Computed values

| formula | symmetry | case | theory | remark | result | expt. |
|---|---|---|---|---|---|---|
| V2Ni3Pd3 | Pmmn | 2 + 2 superlattice | PET-OMat-S (machine-learned potential) | - | volume 13.0 Å³ per atom | - |
| Pb2Bi2S5 | - | 2D slab, two monolayers in the same orientation, sulfur above bismuth | LDA | - | electron affinity 5.47 eV | - |
| monoclinic Ag4SiGeS2Te4 | No. 8 | (1+1) SL | PET-OMat-S (machine-learned potential) | - | shear modulus (Hill average) 9.69 GPa; Young's modulus (Hill average) 26.83 GPa; highest zone-centre vibration of the computed cell 413.8 cm⁻¹; Poisson's ratio (Hill average) 0.385; longitudinal speed of sound in a polycrystal 3.083 km/s; transverse speed of sound in a polycrystal 1.335 km/s | - |
| Pd2AlCu | Pmmm | 3 + 3 superlattice | SevenNet-0 (machine-learned potential) | - | shear modulus (Hill average) 31.71 GPa; Young's modulus (Hill average) 89.25 GPa; Poisson's ratio (Hill average) 0.407; longitudinal speed of sound in a polycrystal 4.763 km/s; transverse speed of sound in a polycrystal 1.883 km/s; elastic Debye temperature 263.1 K | - |
| paramontroseite VO2 | - | - | PBEsol | - | volume 10.4 Å³ per atom | volume = 11.21 Å³/atom (diffraction) |
| trigonal ZrNbC | No. 156 | (1+1) SL | PET-OMat-S (machine-learned potential) | - | elastic Debye temperature 372.5 K | - |
| SrAlBi2 | P4/mmm | - | PBEsol | - | bulk modulus 45 GPa | - |
| rhombohedral NbVRu3Ge2 | No. 160 | (2+2) SL | r2SCAN | - | formation energy -0.43 eV per atom | - |
| orthorhombic Y2Si3Ge3 | No. 38 | (1+1) SL | PET-OMAD-S (machine-learned potential) | - | shear modulus (Hill average) 57.09 GPa; Young's modulus (Hill average) 140.1 GPa; highest zone-centre vibration of the computed cell 400.6 cm⁻¹; Poisson's ratio (Hill average) 0.227; longitudinal speed of sound in a polycrystal 5.584 km/s; transverse speed of sound in a polycrystal 3.317 km/s | - |
| monoclinic MnGaB | No. 12 | - | r2SCAN+rVV10 | - | volume 10.3 Å³ per atom | - |
| CsTmO2 | R-3m | - | PBEsol | - | volume 17.6 Å³ per atom | - |
| Mo2Cu3Ni3 | P-6m2 | - | r2SCAN | - | density of states within about 0.4 eV of the Fermi level 1.103 states/eV per atom | - |
| rhombohedral Zr3Ta3Al2 | No. 155 | - | HSE06 | doubtful: it includes the strain energy of another functional's geometry | formation energy -0.11 eV per atom | - |
| orthorhombic WCo | No. 51 | - | r2SCAN | - | density 15.68 g/cm³; mean distance to the nearest neighbour 2.575 Å; lattice constant a 4.271 Å; lattice constant b 2.643 Å; lattice constant c 4.553 Å; mean distance from Co to its 12 nearest neighbours 2.624 Å | - |
| orthorhombic La2Co2Si3Ge3 | No. 31 | (2+2) SL | r2SCAN | - | density 6.571 g/cm³; mean distance to the nearest neighbour 2.455 Å; lattice constant a 4.251 Å; lattice constant b 8.525 Å; lattice constant c 9.733 Å; mean distance from Si to its nearest neighbour 2.285 Å | - |
| Heusler FeCo2Ge | Fm-3m | - | r2SCAN | - | net magnetic moment 1.50 μB per atom | saturation moment per atom = 1.385 μB (full-Heusler) |
| tetragonal Cr4AsP | No. 129 | (2+2) SL | PBEsol | not the ground state | volume 13.9 Å³ per atom | - |
| monoclinic PdCd2Cu2Au2 | No. 6 | (2+2) SL | r2SCAN | - | density 11.75 g/cm³; mean distance to the nearest neighbour 2.633 Å; lattice constant a 7.858 Å; lattice constant b 3.890 Å; lattice constant c 7.880 Å; β of the conventional cell 90.47 ° | - |
| monoclinic MgPb2SnSe2S2 | No. 8 | (1+1) SL | HSE06 | - | calculated band gap 0.81 eV | - |
| galena (PbS) | Fm-3m | - | PET-MAD-S 1.6 (machine-learned potential) | - | volume 26.8 Å³ per atom | volume = 25.91 Å³/atom (150 K, diffraction) |
| monoclinic Sn3Pb3S2Te4 | No. 6 | - | r2SCAN | - | formation energy -0.42 eV per atom | - |
| 1T-MnSe2 | - | - | r2SCAN+rVV10 | - | density of states within about 0.4 eV of the Fermi level 0.288 states/eV per atom; spin polarisation near the Fermi level 74.06 %; largest spin moment on one atom 3.440 μB | MnSe2 (pyrite, Pa-3): ordered moment = 5 μB (for Mn) |
| CoNiIr4Si4 | P-3m1 | 2 + 2 superlattice | r2SCAN+rVV10 | - | density of states within about 0.4 eV of the Fermi level 0.329 states/eV per atom | - |
| ZrTa2N | P4/nmm | - | r2SCAN | - | volume 15.4 Å³ per atom | - |
| Ir2TeSeF2 | P3m1 | 2 + 2 superlattice | rev-vdW-DF2 | - | volume 17.7 Å³ per atom | - |
| rhombohedral Hg2Cd2S2TeSe | No. 160 | (1+1) SL | MACE-MPA-0 (machine-learned potential) | - | shear modulus (Hill average) 12.91 GPa; Young's modulus (Hill average) 34.99 GPa; elastic constant C11 62.03 GPa; elastic constant C12 30.47 GPa; elastic constant C13 27.40 GPa; elastic constant C33 66.61 GPa | - |
| tetragonal AuZn3 | No. 139 | - | PBEsol | - | density of states within about 0.4 eV of the Fermi level 0.236 states/eV per atom | - |
| orthorhombic Co2Cu3Pd3 | No. 59 | (2+2) SL | MACE-MPA-0 (machine-learned potential) | - | bulk modulus 153 GPa | - |
| hexagonal Y2Co3Ru3Ni4 | No. 191 | (1+1) SL | PBEsol | - | volume 14.1 Å³ per atom | - |
| monoclinic HfTiN | No. 10 | - | r2SCAN | - | density of states within about 0.4 eV of the Fermi level 0.611 states/eV per atom | - |
| K2Na2PoTe | P4/nmm | 2 + 2 superlattice | PET-MAD-S 1.6 (machine-learned potential) | - | formation energy -1.16 eV per atom | - |
| Zr4Co3Ga | P4/mmm | - | LDA | - | density of states within about 0.4 eV of the Fermi level 1.028 states/eV per atom; largest spin moment on one atom 0.000 μB | - |